PBE+D3(BJ) run on Cd3Hg2S3Se2 [R3m], (11-20) face, 6.4 Å thick layer finished: CBM depth below vacuum = 4.19 eV
PBE+D3(BJ) run on WSSe [Cm], sheet, 1 layer finished: CBM depth below vacuum = 3.63 eV
TPSS run on GaTe, sheet finished: CBM depth below vacuum = 3.46 eV
PBEsol run on zinc blende GaP [F-43m], (110) face, 11.5 Å thick layer finished: CBM depth below vacuum = 4.31 eV; vs experiment: electron affinity = 3.74 eV ((110) face, photoemission ionisation energy less the band gap)
PBE run on VNbO4 [I-4m2], (100) surface, 3.9 Å film finished: CBM depth below vacuum = 4.67 eV
r2SCAN run on CaBrCl [P2/m], (110) face, 3.5 Å thick layer finished: CBM depth below vacuum = 1.95 eV
vdW-DF-cx run on tetragonal SnO, sheet, 2L finished: CBM depth below vacuum = 3.37 eV; vs experiment: SnO (P4/nmm): electron affinity = 3.8 eV (printed film about 4 nm thick, UPS)
PBEsol run on cadmium tin chloride CdSnCl4, sheet finished: CBM depth below vacuum = 3.90 eV
PBEsol run on SiO2 [P21], (100) face, 4.4 Å thick layer finished: CBM depth below vacuum = 2.88 eV; vs experiment: SiO2 (phase not stated): electron affinity = 0.9 eV
PBE+D3 run on lithium bismuth chloride LiBiCl4 [C2/m], sheet, 2L finished: CBM depth below vacuum = 4.58 eV
HSE06 run on AgAlSSe [Cc], (010) surface, 4.1 Å film finished: CBM depth below vacuum = 3.23 eV
HSE06@PBE run on InGaPAs [R3m], (11-20) surface, 4.1 Å film finished: CBM depth below vacuum = 3.34 eV
PBE run on LuN [Fm-3m], (001) surface, 7.1 Å film finished: CBM depth below vacuum = 2.86 eV
PBE run on Rb2K3Cl5 [C2/m], (010) surface, 10.7 Å film finished: CBM depth below vacuum = 1.16 eV
HSE06@PBE run on Sr2CN2Cl2 [C2/m], (010) face, 6.3 Å thick layer finished: CBM depth below vacuum = 1.30 eV
MS2 run on wurtzite AlAs [P63mc], (11-20) face, 12.1 Å thick layer finished: CBM depth below vacuum = 3.77 eV; vs experiment: AlAs (F-43m): electron affinity = 3.5 eV (300 K)
r2SCAN run on indium gallium arsenide In2GaAs3 [P3m1], (11-20) face, 4.2 Å thick layer finished: CBM depth below vacuum = 3.52 eV
LDA run on tin silicide SnSi2 [I-4m2], (100) face, 4.1 Å thick hydrogen-passivated film finished: CBM depth below vacuum = 3.63 eV
revPBE+D3(BJ) run on ZnSiN2 [P3m1], (11-20) face, 4.6 Å thick layer finished: CBM depth below vacuum = 4.26 eV
PBE run on monoclinic Ga2O3, (100) face, 17.9 Å thick layer finished: CBM depth below vacuum = 4.73 eV; vs experiment: electron affinity = 4 eV (single crystal, (100) face, photoemission spectroscopy)
PBE run on B3 AlSb, (110) face, 8.8 Å thick layer finished: CBM depth below vacuum = 4.08 eV; vs experiment: electron affinity = 3.6 eV ((110) face, photoelectric threshold minus the band gap)
LDA run on barium copper phosphide BaCuP [P63/mmc], (11-20) face, 6.1 Å thick layer finished: CBM depth below vacuum = 3.05 eV
HSE06 run on chalcopyrite CuInSe2 [I-42d], (110) surface, 10.2 Å film finished: CBM depth below vacuum = 4.18 eV; vs experiment: CuInSe2 (chalcopyrite, I-42d): electron affinity = 4.58 eV (300 K)
PBE run on magnesium germanide Mg2Ge, (111) film, thickness ~11 Å, Be replacing the outermost Mg atoms finished: CBM depth below vacuum = 4.53 eV
HSE06@PBE run on CuPt-ordered InGaP2, (11-20) face, 6.0 Å thick layer finished: CBM depth below vacuum = 4.59 eV
HSE06 run on mercury zinc telluride HgZnTe2 [R3m], (11-20) face, 6.7 Å thick layer finished: CBM depth below vacuum = 3.68 eV
HSE06+D3(BJ) run on indium sulfide InS [P-6m2], sheet, 1-layer slab finished: CBM depth below vacuum = 4.12 eV
rev-vdW-DF2 run on GeSb2Te4 [R3m], sheet, 1-layer slab (remark: doubtful) finished: CBM depth below vacuum = 4.94 eV
r2SCAN run on Sn2GeSi [R3m], (11-20) face, 8.6 Å thick hydrogen-passivated film finished: CBM depth below vacuum = 3.40 eV
r²SCAN+rVV10 run on Pb4SnS3Te2 [I4mm], (010) surface, 6.2 Å film finished: CBM depth below vacuum = 3.09 eV
HSE06@PBE run on InGaSeTe [Cm], sheet, 1-layer slab finished: CBM depth below vacuum = 3.91 eV
LDA run on GeSiO4 [P-421m], (100) face, 4.3 Å thick layer finished: CBM depth below vacuum = 5.65 eV